First-principles data

Within r²SCAN, Y2ScAlN4 in I4/mmm (remark: doubtful: the cell and its end members may not have kept one structure) is found to have a ΔH_mix relative to YScN₂ (P4/mmm) and YAlN₂ (P4/mmm) of 3.363 meV/atom.
Within MS2, Ca1 Cu5 in No. 191 (remark: doubtful: it includes the strain energy of another functional's geometry) is found to have a ΔE_f of -0.08 eV/atom.
Within r²SCAN+rVV10, ordered Sn₀.₅Ge₀.₅SSe in No. 6 (remark: doubtful) is found to have a hole effective mass m_h* harmonically averaged over directions of 0.568 m₀.
Within PET-MAD-S 1.6 (machine-learned potential), a (100)-oriented Bi1 La1 Sr1 surface in No. 139 (9.8 Å thick film) is found to have a surface formation energy of 0.67 J/m².
Within PBE+D3(BJ), a sheet of BiSb3Se2Te4 in Cm (1 layer) is found to have an E_vac − E_VBM of 4.98 eV.
Within PBEsol, Al1 As3 Ga1 In1 in No. 25 is found to have a unit-cell parameter a of 4.105 Å, a lattice parameter b of 12.33 Å and a unit-cell parameter c of 5.802 Å.
The (100) surface of TiMoCu2 in Pmn21 (6.6 Å film) was studied in PBE, where its electronic DOS in a window of about ±0.2 eV centered on the Fermi energy equals 0.925 states/eV per atom.
a (001)-oriented ordered Ge₀.₈Si₀.₂ surface in No. 12 (16.5 Å film with H-terminated surfaces) was studied in PBEsol, where its conduction band minimum below the vacuum level equals 3.80 eV.
ordered Sr₁.₅Ca₀.₅AsH in No. 69 was studied in PBEsol, where its ρ equals 3.848 g/cm^3, its mean nearest-neighbour (NN) spacing equals 2.629 Å, its unit-cell parameter a equals 7.997 Å, its lattice parameter b equals 9.865 Å, its unit-cell parameter c equals 9.950 Å and its average bond length from Sr to its 2 closest atoms equals 2.509 Å.
In experiments on Ga2O3 (R-3c), a = 4.979, c = 13.429 Å (α (corundum type), 297 K, X-ray diffraction). corundum-type Ga₂O₃ was studied in LDA, where its unit-cell parameter a equals 4.961 Å and its unit-cell parameter c equals 13.33 Å.
Within PBE+D3(BJ), an ultrathin sheet of 3R-MoSSe in No. 160 (4 monolayers) (remark: doubtful) is found to have a conduction band minimum below the vacuum level of 5.69 eV.
Within r²SCAN, Ga2 Lu1 O6 Y1 in No. 44 is found to have a unit-cell parameter a of 5.326 Å, a lattice parameter b of 7.709 Å and a unit-cell parameter c of 5.319 Å.
Within PBE, P1 Ti2 in No. 189 is found to have an electronic DOS in a window of about ±0.4 eV centered on the Fermi energy of 0.761 states/eV per atom.
Within PBEsol, a (100)-oriented Ge3 Si2 Sn1 surface in No. 31 (8.1 Å film with H-terminated surfaces) is found to have a γ (relative to bulk and molecular H₂) of 0.265 J/m².
Experimentally, MgF2 (P42/mnm) has an optical gap of 11.8 eV (single crystal, approximate one-photon absorption edge). fluorite-type MgF2 in Fm-3m was studied in HSE06@PBE, where its theoretical band gap equals 8.69 eV.
As measured, AlN (P63mc) has a volume of 10.43 Å³/atom (diffraction). Within rSCAN, 3C-AlN is found to have a volume per atom of 10.4 Å^3/atom.
Within PBEsol, ordered K₀.₅Na₁.₅TeO₃ in No. 147 is found to have a mean electronic dielectric constant ε_∞ of 3.240, a polarization-averaged long-wavelength refractive index of 1.800 and an optical birefringence (extraordinary minus ordinary) of -0.110.
Within LDA, the (010) surface of WP2 in Cmc21 (5.5 Å film) is found to have an electronic DOS in a window of about ±0.2 eV centered on the Fermi energy of 0.812 states/eV per atom.
TaNbC in P3m1 was studied in LAK, where its electronic DOS in a window of about ±0.4 eV centered on the Fermi energy equals 0.263 states/eV per atom.
a (100)-oriented As1 Be1 Li1 surface in No. 129 (9.4 Å thick film) was studied in SCAN, where its conduction band minimum below the vacuum level equals 3.05 eV.
The (010) surface of TiSi in Cmmm (10.3 Å film) was studied in PW91 (remark: doubtful: it includes the strain energy of another functional's geometry), where its surface formation energy equals 1.09 J/m².
Within PBEsol, Ga3Al2InN6 in P31m is found to have a ΔE_f of -0.78 eV/atom.
Fe1 Pd2 Pt1 in No. 69 was studied in PBE, where its total magnetic moment per atom equals 1.00 μB/atom.
Within LDA, Cs2 Pd1 Pt2 Se4 in No. 69 is found to have a hole effective mass m_h* harmonically averaged over directions of 0.645 m₀ and a ΔH_mix relative to Cs₂Pd₃Se₄ (Fmmm) and Cs₂Pt₃Se₄ (Fmmm) of -3.411 meV/atom.